* Zn2CaAs2 [#164]: r2SCAN+rVV10 atomic volume 20.5 Å^3/atom; vs measured: volume = 21.03 Å³/atom (diffraction)
* BiAl2Sb [#122]: r2SCAN+rVV10 atomic volume 30.5 Å^3/atom
* Co4DyB [#191]: r2SCAN meta-GGA atomic volume 12.2 Å^3/atom
* UY6O12 [#148]: HSE06 hybrid DFT atomic volume 14.0 Å^3/atom
* Zr3SiO8 [P-43m]: r2SCAN meta-GGA atomic volume 10.6 Å^3/atom
* quadruple perovskite Fe4Cu3NdO12: r2SCAN meta-GGA atomic volume 9.8 Å^3/atom; vs measured: volume = 9.92 Å³/atom (300 K, diffraction)
* Bi4Pt3Te2 [#157]: r2SCAN+rVV10 atomic volume 26.4 Å^3/atom
* Mn3Ni9Ga4 [P4/mmm]: r2SCAN meta-GGA atomic volume 11.8 Å^3/atom